Simulation summary

1. VIrSi<sub>2</sub> [Pmc2<sub>1</sub>], biaxial ε<sub>∥</sub> = -2%, (001) plane: r2SCAN mean atomic volume 13.2 Å³ per atom
2. AlB2-type LuB<sub>2</sub>, biaxial ε<sub>∥</sub> = -1%, (0001) plane: r2SCAN mean atomic volume 11.0 Å³ per atom; vs measured: unstrained LuB2 (P6/mmm): volume 11.26 Å³/atom (diffraction)
3. SnSi<sub>2</sub> [I-4m2], biaxial ε<sub>∥</sub> = +0.8%, (110) plane: PET-MAD-S 1.6 (machine-learned potential) mean atomic volume 24.9 Å³ per atom
4. tetragonal BaTiO<sub>3</sub> [P4mm], biaxial ε<sub>∥</sub> = -3%, (100) plane: LAK mean atomic volume 13.0 Å³ per atom; vs measured: unstrained BaTiO3 (P4mm): volume 12.86 Å³/atom (diffraction)
5. PbGe<sub>5</sub> [C2/m], uniaxial [100] strain of +1.5%: PBE mean atomic volume 26.9 Å³ per atom
6. BaAg<sub>2</sub>SnSe<sub>4</sub> [I222], uniaxial [001] strain of -3%: PBEsol mean atomic volume 26.8 Å³ per atom; vs measured: unstrained BaAg2SnSe4 (I222): volume 27.81 Å³/atom (298 K, diffraction)
7. ordered Cd<sub>0.25</sub>Zn<sub>0.75</sub>Te [Amm2], uniaxial [001] strain of +0.8%: bond-order (force field) mean atomic volume 29.0 Å³ per atom
8. Co<sub>4</sub>HfAl<sub>3</sub> [Im-3m]: LDA (remark: doubtful) mean atomic volume 11.9 Å³ per atom
9. AgCu<sub>4</sub> [C2/m], biaxial ε<sub>∥</sub> = +1%, (100) plane: r2SCAN mean atomic volume 12.8 Å³ per atom
10. HfWO<sub>4</sub> [Pc]: SevenNet-0 (machine-learned potential) mean atomic volume 11.8 Å³ per atom
11. NaCuO [P4/mmm]: PBEsol mean atomic volume 14.0 Å³ per atom; vs measured: NaCuO (I4/m): volume 15.31 Å³/atom (diffraction)
12. Cu<sub>3</sub>Se<sub>2</sub> [P-42<sub>1</sub>m], biaxial ε<sub>∥</sub> = +1.5%, (001) plane: PET-OMat-S (machine-learned potential) mean atomic volume 17.9 Å³ per atom; vs measured: unstrained Cu3Se2 (P-421m): volume 17.54 Å³/atom (diffraction)
13. W3MoSe8 [Pmm2]: GFN1-xTB (tight binding) mean atomic volume 19.0 Å³ per atom
14. Hf₂MoCN₂ [P3m1, No. 156], -1.5% biaxial strain in the (0001) plane: PET-OMat-S (machine-learned potential) mean atomic volume 11.3 Å³ per atom
15. hexagonal Gd2O3 [P-3m1]: MACE-MPA-0+D3(BJ) (machine-learned potential) mean atomic volume 14.1 Å³ per atom; vs measured: Gd2O3 (Ia-3): volume 15.80 Å³/atom (293 K, diffraction)
16. Mg<sub>4</sub>Hf<sub>2</sub>SnSiN<sub>8</sub> [P1]: SevenNet-0+D3(BJ) (machine-learned potential) mean atomic volume 13.0 Å³ per atom
17. norsethite BaMgC<sub>2</sub>O<sub>6</sub> [R-3c]: MACE-MPA-0 (machine-learned potential) mean atomic volume 12.8 Å³ per atom; vs measured: BaMgC2O6 (R32): volume 12.19 Å³/atom (diffraction)
18. B2 YZn [Pm-3m]: PBEsol mean atomic volume 21.8 Å³ per atom; vs measured: volume 22.90 Å³/atom (diffraction)
19. Mo2S3 [P21/m], -2.4% biaxial strain in the (100) plane: GFN1-xTB (tight binding) (remark: doubtful: it relaxed to a cell whose proportions differ from the given one's by over 8%) mean atomic volume 18.2 Å³ per atom; vs measured: unstrained Mo2S3 (P21/m): volume 16.48 Å³/atom (diffraction)
20. ordered Sn<sub>0.25</sub>Ge<sub>0.75</sub>O<sub>2</sub> [Cmmm], uniaxial [010] strain of +2.4%: rigid-ion Morse (force field) mean atomic volume 10.2 Å³ per atom
21. PdAu<sub>4</sub>Cu<sub>3</sub>Sn<sub>4</sub> [C2/m], under 3 GPa pressure: LDA mean atomic volume 17.0 Å³ per atom
22. Al<sub>6</sub>C<sub>3</sub>As<sub>2</sub> [R-3m]: PBE mean atomic volume 15.3 Å³ per atom
23. rutile WO2 [P42/mnm]: AM05 mean atomic volume 10.9 Å³ per atom; vs measured: WO2 (P21/c): volume 11.09 Å³/atom (diffraction)
24. NbP [P6<sub>3</sub>/mmc]: PET-MAD-S 1.6 (machine-learned potential) mean atomic volume 15.9 Å³ per atom
25. hcp Al: PBEsol mean atomic volume 16.3 Å³ per atom; vs measured: Al (Fm-3m): volume 16.60 Å³/atom (diffraction)
26. CoNiGe<sub>4</sub> [R-3m]: WC mean atomic volume 15.1 Å³ per atom
27. NaLaSn<sub>2</sub>O<sub>6</sub> [Fm-3m], under 12 GPa pressure: MACE-MPA-0 (machine-learned potential) mean atomic volume 12.6 Å³ per atom
28. L12 AuCu3 [Pm-3m], +3% uniaxial strain along [001]: CHGNet 0.3.0 (machine-learned potential) mean atomic volume 13.5 Å³ per atom; vs measured: unstrained AuCu3 (Pm-3m): volume 13.08 Å³/atom (diffraction)
29. ordered ZnSe<sub>0.5</sub>S<sub>0.5</sub> [P3m1], P3m1 chemical order, 38% hetero-pairs: Stillinger-Weber (force field) mean atomic volume 21.4 Å³ per atom
30. VPbS<sub>2</sub> [P6<sub>3</sub>/mmc], biaxial ε<sub>∥</sub> = -3%, (11-20) plane: rev-vdW-DF2 mean atomic volume 19.7 Å³ per atom
31. dolomite-type BaB2TiO6 [R-3], +3% uniaxial strain along [0001]: PBEsol mean atomic volume 12.1 Å³ per atom; vs measured: unstrained BaB2TiO6 (R-3): volume 11.92 Å³/atom (diffraction)
32. TiTaAlC [P-6m2]: MACE-MPA-0 (machine-learned potential) mean atomic volume 14.1 Å³ per atom